crystal & symmetry & experiment & functional & cell volume per atom [A^3/atom] \\
\hline
TiSeS & P-4m2, #115 & - & GGA-PBEsol & 20 \\
PdSe2 & C2/c & PdSe2 (Pbca): volume 21.20 Å³/atom (diffraction) & HSE06+D3(BJ) & 20 \\